At the WC level, double perovskite Ca₂CoTeO₆(010) (film 5.6 angstroms in thickness) shows a maximum spin magnetic moment on a single atom of 2.417 μ_B.

At the PBEsol+SOC level, Rb2KVOF5 [I4mm] shows a maximum spin magnetic moment on a single atom of 0.990 μ_B and a largest single-atom μ_orb (magnitude) of 0.026 μ_B.

According to DFT-PBEsol, monoclinic LiVTiSe₄(010) [Cm] (film 3.5 angstroms in thickness) has a maximum spin magnetic moment on a single atom of 1.253 μ_B.

At the r²SCAN+rVV10 level, a sheet of YFeF6 shows a maximum spin magnetic moment on a single atom of 4.180 μ_B.

In the lab, UOSe (P4/nmm) shows an ordered moment of 2.2 μB (for U, 4.2 K). At the DFT-HSE06 level, tetragonal uranium oxyselenide [P4/nmm] shows a maximum spin magnetic moment on a single atom of 1.714 μ_B.

At the HISS level, the (001) surface of Ti4MnSe8 [F-43m] (5.2 Å film) shows a maximum spin magnetic moment on a single atom of 4.494 μ_B.

In the lab, Ba2NiF6 (tetragonal, I4/mmm) shows an ordered moment of 1.9 μB (for Ni, 4.2 K). At the SCAN+rVV10 level, Ba2NiF6 [P-3m1] shows a maximum spin magnetic moment on a single atom of 1.748 μ_B.

At the r²SCAN+rVV10 level, triclinic CuPbF₆ [P1̄] shows a maximum spin magnetic moment on a single atom of 0.807 μ_B.

According to DFT-PBEsol, orthorhombic Rb₂RhCo₂S₄ [Fmmm] has a maximum spin magnetic moment on a single atom of 1.048 μ_B.

Experimentally, Ni2SiO4 (Pnma) has an ordered moment of 2.08 μB (for Ni, the larger of two sites' moments, at 2 K, by neutron diffraction, on a powder). At the r²SCAN+rVV10 level, Ni2SiO4 [Fd-3m] shows a maximum spin magnetic moment on a single atom of 1.681 μ_B.

At the r²SCAN+rVV10 level, hexagonal La₃MnGaS₇ [P6₃] (remark: not the ground state) shows a maximum spin magnetic moment on a single atom of 4.398 μ_B.

According to DFT-HSE06, cubic double perovskite barium holmium tantalate(110) (film 11.9 angstroms in thickness) has a maximum spin magnetic moment on a single atom of 3.942 μ_B.

According to MS0, orthorhombic Co₂Cu₅(100) [Immm] (film 4.9 angstroms in thickness) has a maximum spin magnetic moment on a single atom of 1.954 μ_B.

At the DFT-HSE06 level, monoclinic Zn₂Cr₃O₈ [C2/m] shows a maximum spin magnetic moment on a single atom of 1.865 μ_B.

According to r²SCAN+rVV10, a neutral Ti vacancy (V_Ti) (site 1 of 4) in rhombohedral Ti₄Pt₄GeSi₃ [R3m] (36-atom simulation cell) has a maximum spin magnetic moment on a single atom of 0.152 μ_B.

Experimentally, NpIn3 (Pm-3m) has an ordered moment of 1.5 μB (for Np, 4 K, Mössbauer spectroscopy). At the DFT-r2SCAN level, cubic NpIn₃ [Pm3̄m] shows a maximum spin magnetic moment on a single atom of 3.944 μ_B.

At the DFT-r2SCAN level, tetragonal NaTl₂MnCl₆ [I4/m] shows a maximum spin magnetic moment on a single atom of 3.733 μ_B.

According to DFT (LDA), tetragonal NpPd₂Ge₂(100) [I4/mmm] (film 8.2 angstroms in thickness) (remark: doubtful: the result may have an error that comes from the set-up or the analysis) has a maximum spin magnetic moment on a single atom of 3.826 μ_B.

According to DFT-HSE06, rhombohedral CoCu [R3̄m] has a maximum spin magnetic moment on a single atom of 1.972 μ_B.

At the rVV10 level, substitutional Ni on the Ti site (Ni_Ti) in orthorhombic TiBr₂I [Cmcm] (substitution level 1/8) shows a maximum spin magnetic moment on a single atom of 1.244 μ_B.

According to DFT-PBEsol, a neutral O vacancy (site 1 of 6) in HfTi2O6 [P1] (36-atom cell) has a maximum spin magnetic moment on a single atom of 0.334 μ_B.

At the DFT-HSE06 level, the (010) surface of MgMnBi2S4Br2 [C2/m] (7.8 Å film) (remark: not the ground state) shows a maximum spin magnetic moment on a single atom of 4.542 μ_B.

According to HSE03, a nanosheet of rhombohedral Cu₂MoBr₆ [R3̄] (1 ML) has a maximum spin magnetic moment on a single atom of 1.795 μ_B.

At the HSE12s level, the (100) surface of Rb2CrCl4 [I4/mmm] (5.0 Å film) shows a maximum spin magnetic moment on a single atom of 3.627 μ_B.